Within rev-vdW-DF2, Ta$_2$VC (space group P6$_3$/mmc) (at the lattice parameters of Ta$_2$AlC) is found to have a density of states within about 0.2 eV of the Fermi level of 1.111 states/eV per atom, a spin polarisation near the Fermi level of 0.26 % and a largest spin moment on one atom of 0.363 μB. ordered In$_{0.75}$Al$_{0.25}$P$_{0.75}$Sb$_{0.25}$ (space group R3m) (under +1.12% shear between [0001] and [11$\bar{2}$0]) was studied in HISS, where its computed band gap equals 0.57 eV. Within HISS, Nb2AsP (space group Pmc21) is found to have a volume of 17.0 Å³/atom. Within LDA, AuIn2 (space group Fm-3m) is found to have a volume of 22.4 Å³/atom. Experiment gives it a volume of 22.91 Å³/atom (diffraction).